First-principles data

[DFT-PBEsol] Sr2CaNSb (space group Imma): Hill-averaged shear modulus GH = 43.86 GPa, Young's modulus (Voigt–Reuss–Hill average) = 103.4 GPa, ω_max(Γ) of the simulation cell = 400.1 1/cm, Voigt-Reuss-Hill Poisson ratio ν_VRH = 0.178, aggregate compressional wave velocity VP = 4.959 km/s, transverse wave speed cT in a polycrystalline solid = 3.103 km/s
[SevenNet-0 (machine-learned potential)] Sr2Ca2Sb2Se (space group I4/mmm): formation energy from the elements = -1.20 eV atom⁻¹
[r2SCAN+D3(BJ)] Nb₂SnVS₈ (niobium tin vanadium sulfide) (space group #25): N(E) within ~0.4 eV of EF = 0.316 states/eV per atom, maximum atom-resolved spin moment = 1.351 μ_B
[PET-OMat-S (machine-learned potential)] Sr₂VInAl₂S₈ (space group #111): atomic volume = 25.4 Å^3/atom
[DFT-r2SCAN] CaSb₄ (calcium antimonide) (space group #14): CBM effective mass = 0.44 m_e
[DFT-r2SCAN] Mg₂Cu₃SbO₆ (space group #167), -0.8% biaxial strain parallel to (10-10): E_strain = 1.836 meV per atom, average in-plane normal stress (+ tensile, − compressive) = -2.864 GPa
[DFT-PBEsol] Cr-Ru compound Cr₅Ru₃ (space group #65) (remark: without LO-TO splitting): highest-frequency Γ mode without LO–TO splitting = 320 1/cm
[vdW-DF3-opt2] carbon dioxide (CO₂) (space group #60), under 1.5 GPa pressure: atomic volume = 12.7 Å^3/atom; vs expt.: CO2 (Pa-3) at ambient pressure: volume 14.82 Å³/atom (150 K, diffraction)
[SevenNet-l3i5 (machine-learned potential)] Ti3SiB (space group Cmcm): atomic volume = 14.2 Å^3/atom
[rigid-ion Morse (force field)] BaCoO₂ (barium cobalt oxide) (space group #129) (remark: not the ground state): atomic volume = 15.2 Å^3/atom; vs expt.: BaCoO2 (P3121): volume 16.62 Å³/atom (diffraction)
[DFT-r2SCAN] Sr₃HfZrO₇ (strontium hafnium zirconium oxide) (space group #107): formation energy from the elements = -3.55 eV atom⁻¹
[LDA (VWN)] Co-Pt-Ni compound Co₆PtNi (space group #25): N(E) within ~0.2 eV of EF = 0.982 states/eV per atom, spin polarization near the Fermi level = -62.85 %, maximum atom-resolved spin moment = 1.726 μ_B